Calculations on a 2D sheet of ordered Sn0.75Ge0.25S with DFT (PBE) yield a mean nearest-neighbor separation of 2.631 Å, a distance between the outermost atomic planes of 2.430 Å, an a-axis length of 6.848 Å and an average nearest-neighbor distance at the 4-coordinate S site of 2.686 Å. Calculations on CdZnTe2 in P3m1 with PBEsol0 yield a theoretical Eg (direct) of 2.039 eV. With PET-MAD-S 1.6+D3(BJ) (machine-learned potential), we obtain for HfZrTi2Se8 in Pmm2 a volume of 24.6 Å³ per atom. Calculations on Ni2CuSn in Amm2 (+1.12% shear strain between [010] and [001]) with PET-OMat-S (machine-learned potential) yield an E_strain of 0.251 meV atom⁻¹ and a shear component of the stress tensor of 0.533 GPa. Calculations on Si3As4 in P31c with PET-OMat-S (machine-learned potential) (remark: without LO-TO splitting) yield a highest phonon wavenumber at q = 0 (without LO–TO splitting) of 404 1/cm. With GFN1-xTB (tight binding), we obtain for Sn7C in P-43m (-1.5% biaxial strain in the (001) plane) an E_strain of -0.619 meV atom⁻¹ and an average in-plane stress (σxx + σyy)/2 (tensile > 0) of 0.142 GPa. Calculations on SnGeSi8C10 in Pm with GLLB-SC yield a harmonic mean of the directional hole effective masses of 0.656 m_e. With DFT (r2SCAN), we obtain for β-Si3N4 in P6_3/m (started as P63) a theoretical Eg of 4.99 eV. As measured, Si3N4 (amorphous) has a band gap of 5.0 eV (stoichiometric). With SevenNet-l3i5 (machine-learned potential), we obtain for K2SnBr6 in P2_1/c (-1.5% biaxial strain in the (001) plane) an E_strain of 0.297 meV atom⁻¹ and an average in-plane stress (σxx + σyy)/2 (tensile > 0) of -0.086 GPa. Calculations on MnNiAsBr in P3m1 (at 4 GPa) with PW91 yield a magnetic moment per atom of 0.73 μB/atom. Calculations on a 2D sheet of Sn3S2Se4 with DFT (r2SCAN) (remark: doubtful) yield a VBM depth below vacuum of 6.50 eV. With DFT (r2SCAN), we obtain for marcasite-type RuAs2 in Pnnm a volume of 16.9 Å³ per atom. In the lab, it shows a volume of 16.61 Å³/atom (diffraction). With DFT (PBE), we obtain for Zr3Co2Si7 in Cmmm a theoretical Eg sampled on the k-grid (possibly larger than the full-zone gap, set to 0 when less than 0.1 eV) of 0.00 eV. With SevenNet-l3i5 (machine-learned potential), we obtain for HfWN2 in P-6m2 (remark: doubtful: it relaxed to a cell whose proportions differ from the given one's by over 8%) a GH of 80.13 GPa, a polycrystalline Young's modulus (Hill) of 223.8 GPa, an elastic constant C11 of 416.4 GPa, an elastic constant C12 of 285.0 GPa, an elastic constant C13 of 353.4 GPa and an elastic constant C33 of 530.1 GPa. Calculations on Pb3SeTe2 in P-3m1 (on the lattice of Sn3SeTe2) with WC yield a theoretical Eg of 0.35 eV. Calculations on SnSi3CGe3 in Cm with GFN1-xTB (tight binding) yield a volume of 20.5 Å³ per atom.